{"formula": "zinc blende aluminium phosphide", "sg": "F-43m", "xc": "PBE", "shear modulus (Hill average) [GPa]": 47.23, "Young's modulus (Hill average) [GPa]": 119.0, "elastic constant C11 [GPa]": 125.3, "elastic constant C12 [GPa]": 60.87, "elastic constant C44 [GPa]": 61.06}
{"formula": "Li2CdSiS4", "sg": "I-4", "xc": "MACE-MPA-0 (machine-learned potential)", "shear modulus (Hill average) [GPa]": 18.38, "Young's modulus (Hill average) [GPa]": 47.66, "elastic constant C11 [GPa]": 59.71, "elastic constant C12 [GPa]": 25.79, "elastic constant C13 [GPa]": 32.51, "elastic constant C33 [GPa]": 50.80}
{"formula": "hexagonal sodium bismuthide", "sg": "P63/mmc", "xc": "PET-OMat-S (machine-learned potential)", "shear modulus (Hill average) [GPa]": 9.61, "Young's modulus (Hill average) [GPa]": 24.15, "elastic constant C11 [GPa]": 34.03, "elastic constant C12 [GPa]": 12.35, "elastic constant C13 [GPa]": 4.68, "elastic constant C33 [GPa]": 37.80}
{"formula": "InGaAl2P4", "sg": "P-4m2", "xc": "MACE-MPA-0+D3(BJ) (machine-learned potential)", "shear modulus (Hill average) [GPa]": 40.07, "Young's modulus (Hill average) [GPa]": 104.7, "elastic constant C11 [GPa]": 156.2, "elastic constant C12 [GPa]": 41.08, "elastic constant C13 [GPa]": 73.69, "elastic constant C33 [GPa]": 122.6}
{"formula": "Pb3GeSi6", "sg": "R3m", "xc": "PET-MAD-S 1.6 (machine-learned potential)", "shear modulus (Hill average) [GPa]": 30.50, "Young's modulus (Hill average) [GPa]": 78.21, "elastic constant C11 [GPa]": 100.9, "elastic constant C12 [GPa]": 38.08, "elastic constant C13 [GPa]": 35.62, "elastic constant C33 [GPa]": 119.3}
{"formula": "alpha-tin(II) telluride", "xc": "PBEsol", "shear modulus (Hill average) [GPa]": 30.59, "Young's modulus (Hill average) [GPa]": 75.94, "elastic constant C11 [GPa]": 88.19, "elastic constant C12 [GPa]": 20.43, "elastic constant C13 [GPa]": 38.16, "elastic constant C33 [GPa]": 70.41, "experiment": "SnTe (Fm-3m): shear modulus = 20.8 GPa (isotropic average of measured elastic constants), Young's modulus = 51.2 GPa (ultrasonic pulse echo)"}
{"formula": "TaTiRu2", "sg": "P4/mmm", "xc": "MACE-MPA-0 (machine-learned potential)", "shear modulus (Hill average) [GPa]": 58.76, "Young's modulus (Hill average) [GPa]": 162.2, "Poisson's ratio (Hill average)": 0.380, "longitudinal speed of sound in a polycrystal [km/s]": 5.068, "transverse speed of sound in a polycrystal [km/s]": 2.231, "elastic Debye temperature [K]": 303.0}
{"formula": "YbCrMnBi2", "sg": "P3m1", "xc": "PET-OMat-S (machine-learned potential)", "remark": "doubtful: it relaxed to a cell whose proportions differ from the given one's by over 8%", "shear modulus (Hill average) [GPa]": 10.23, "Young's modulus (Hill average) [GPa]": 28.66, "elastic constant C11 [GPa]": 61.77, "elastic constant C12 [GPa]": 41.87, "elastic constant C13 [GPa]": 40.30, "elastic constant C33 [GPa]": 63.52}